| crystal | symmetry | case | lab value | functional | E_form [eV atom⁻¹] |
|---|---|---|---|---|---|
| cubic Laves phase LaIr2 | - | - | - | vdW-DF-cx | -0.72 |
| filled skutterudite LaFe4Sb12 | - | - | - | DFT-PBEsol | -0.28 |
| CuSO4 | Pnma | - | formation enthalpy = -771.1 kJ/mol (powder, 298.15 K, calorimetry) | r2SCANh | -1.28 |
| O2 Os1 | P42/mnm | r²SCAN-relaxed geometry | formation enthalpy = -294.55 kJ/mol (298 K) | RPA | -0.94 |
| Ca3ZrSi2O9 | P21/c | - | - | PBE+D3 | -3.21 |
| Bi1 Er1 O9 W2 | Pnma | - | - | vdW-DF2 | -2.66 |
| In2 Te3 | Imm2 | - | In2 Te3 (cubic, F-43m): formation enthalpy = -191.6 kJ/mol (298 K) | vdW-DF3-opt2 | -0.25 |
| tetragonal Mo5Si3 | I4/mcm | on the r2SCAN structure | formation enthalpy = -67.8 kcal/mol, or -0.368 eV/atom (298 K) | RPA | -0.36 |
| Ba3 P4 S16 Tb2 | Pbcn | - | - | revPBE | -1.14 |
| HgCr2S4 | Fd-3m | - | - | MS2 | -0.79 |
| Cl4 Cs2 Hg1 | Pnma | - | - | DFT-PBEsol | -1.49 |
| rhombohedral NiS | - | - | formation enthalpy = -82 kJ/mol (millerite, 298.15 K) | MS2 | -0.41 |
| La5 Si3 | I4/mcm | - | - | vdW-DF-cx | -0.64 |
| rock-salt NiO | - | - | formation enthalpy = -239.7 kJ/mol (rocksalt, 298 K) | HSEsol | -1.48 |
| orthorhombic perovskite BaZrS3 | - | - | - | rVV10 | -1.96 |
| rock-salt EuSe | Fm-3m | - | formation enthalpy = -392.4 kJ/mol (rock-salt, 298 K) | rev-vdW-DF2 | -2.10 |